At the hybrid DFT (HSE06) level, a (100)-oriented surface of PtAl₃ (Pnma) (3.4 Å film) shows a calculated band gap Eg of 0.0 eV.
At the DFT (r2SCAN) level, a Si substitutional on Ga (10-fold site) in ScFeGa₃ (Pm3̄m) (1 in 18) shows a unit-cell edge length a of 6.102 Å, an average nearest-neighbor distance at the 10-coordinate dopant site of 2.650 Å and a volume change per atom of -0.429 %.
At the hybrid DFT (HSE06) level, the (001) surface of TaNb3O8 (Immm) (7.0 Å film) (remark: doubtful: the cell may not be fully relaxed) shows an electron work function of 4.3 eV.
At the SCAN+rVV10 level, a neutral Te vacancy in a sheet of HfZrS₂Te₂ (36-atom cell, from the pure elements) (remark: doubtful: it includes the strain energy of another functional's geometry) shows a defect formation enthalpy ΔHf of 2.2 eV.
At the DFT-LDA level, a (001)-oriented surface of Nb₄Ru₅Ir (P1̄) (12.2 Å film) shows an electron work function of 4.0 eV.
According to DFT (PBEsol), a (112̄0)-oriented film of PtPdNi₂ (about 8 Å thick, with Co for the outermost Pd) has a calculated band gap Eg of 0.0 eV.
According to DFT (r2SCAN), a (100)-oriented surface of RuIrO₄ (I4₁md) (9.5 Å film) has an avg. NN distance rNN of 1.930 Å, a separation of the film's two opposite outermost atomic planes of 8.722 Å and a separation of the closest pair of atoms of 1.861 Å.
According to hybrid DFT (HSE06), a neutral Si vacancy (next to 2 Pt, 1 Si and 6 Ti) in Ti₃Pt₄Si₄ (C2/m) (33-atom cell) has a density of states within about 0.4 eV of the Fermi energy of 0.306 states/eV per atom.
According to hybrid DFT (HSE06), Zn substituting for Pt in ScPtGe (Pnma) (1 in 8) has a density of states within about 0.4 eV of the Fermi energy of 0.282 states/eV per atom.
At the DFT (r2SCAN) level, Ag₂AuIn₂Sb₂ (P1̄) (remark: doubtful: a label or description may not fit the structure that was computed) shows an alloy formation enthalpy from the C2/m parent compounds Au₃In₂Sb₂ and Ag₃In₂Sb₂ of -4.809 meV per atom.
According to MS-PBEl, Mg2Rh5GaB2 (P4/mbm) has a density of states within about 0.4 eV of the Fermi energy of 0.263 states/eV per atom.
At the PET-MAD-S 1.6+D3(BJ) (machine-learned potential) level, Ba₃TaN₃ (Cmcm) shows a volume per atom of 23 Å3/atom.
According to optB86b-vdW, a (100)-oriented surface of Au₂Ag₃Zn₆ (C2/m) (12.5 Å film) (remark: doubtful) has an electron work function of 4.6 eV.
According to PET-OMAD-S (machine-learned potential), CdHgSSe (P3m1) has a GH of 14.26 GPa, a modulus of elasticity (Hill average) of 39.30 GPa, an elastic constant C11 of 73.38 GPa, an elastic constant C12 of 47.22 GPa, an elastic constant C13 of 39.12 GPa and an elastic constant C33 of 85.13 GPa.
At the hybrid DFT (HSE06) level, a (112̄0)-oriented surface of In₃AlP₄ (R3̄m) (9.5 Å film) shows a calculated band gap Eg of 0.0 eV. When In3AlP4 (alloy, P63mc) is measured, the band gap is 2.05 eV (nanostructure, 300 K, cathodoluminescence).
At the hybrid DFT (HSE06) level, Y4Po3Te (Pm-3m) shows a bulk modulus B of 60 GPa.
According to PET-OMat-S (machine-learned potential), a P substitutional on S (site 1 of 2) in Pb₇S₃Se₄ (C2/m) (1 in 9) has an energy of substitution of 1.5 eV.
According to r²SCAN+SOC, an Ag substitutional on Nb in Nb₄N₅ (I4/m) (1 in 16) has a density of states within about 0.4 eV of the Fermi energy of 0.176 states/eV per atom.
According to r²SCAN+D3(BJ), In₂Se₃S₂ (Cm) (remark: doubtful: the cell and its end members may not have kept one structure) has an alloy formation enthalpy from the C2/m parent compounds In₂Se₅ and In₂S₅ of 28.38 meV per atom.
According to DFT (PBEsol), a neutral Al-on-Zn antisite in Mg₂Zn₃Al (R3̄m) (24-atom cell) has a density of states within about 0.4 eV of the Fermi energy of 0.343 states/eV per atom.
At the DFT (r2SCAN) level, a (112̄0)-oriented surface of CoRhF₆ (R3̄) (5.0 Å film) shows an electron affinity χ of 7.4 eV.
According to DFT (PBEsol), double perovskite Ba₂MgMoO₆ has a bulk modulus B of 135 GPa.
According to PET-MAD-S 1.6 (machine-learned potential), Cs2TiBr5I (I4mm) has a volume per atom of 36 Å3/atom.
According to hybrid DFT (HSE06), Zr₄Cr₂Ti₅Mn (Amm2) has a volume per atom of 17 Å3/atom.
At the GW (G0W0@PBEsol) level, Al₂SnBr₆ (R3) shows a calculated band gap Eg of 3.8 eV.
According to DFT (PBEsol), MnFe5Ni4 (P4mm) has a calculated band gap Eg of 0.0 eV.
At the r²SCAN+SOC level, a Ge substitutional on Ga in Ta₁₀Ga₆N (P3̄1m) (1 in 12) (remark: doubtful: it includes the strain energy of another functional's geometry) shows an energy of substitution of -0.3 eV.
At the DFT (r2SCAN) level, the (100) surface of Mg4PdAl (I422) (10.1 Å film) (remark: doubtful) shows a density of states within about 0.2 eV of the Fermi energy of 0.423 states/eV per atom.
At the optB88-vdW level, a Te substitutional on vanadium in scheelite-type scandium vanadate (1 in 4) (remark: doubtful: it includes the strain energy of another functional's geometry) shows an energy of substitution of 6.3 eV.
At the DFT (r2SCAN) level, a neutral Bi vacancy (site 1 of 2) in a sheet of Bi₂O₂BrI (24-atom cell, from the pure elements) (remark: doubtful) shows a defect formation enthalpy ΔHf of 5.7 eV.
According to DFT (r2SCAN), Bi substituting for Cu in Cu2O (Pn-3m) (1 in 16) (remark: doubtful: the moment doesn't fit the electron count, so bands are partly filled on this k-mesh) has a net spin magnetization integrated over the cell of 1.852 μ_B and a highest spin moment of any atom of 0.220 μ_B.
According to r²SCAN+D3(BJ)-ATM+SOC, Ba3NF3 (P21/m) has a calculated direct band gap of 1.895 eV.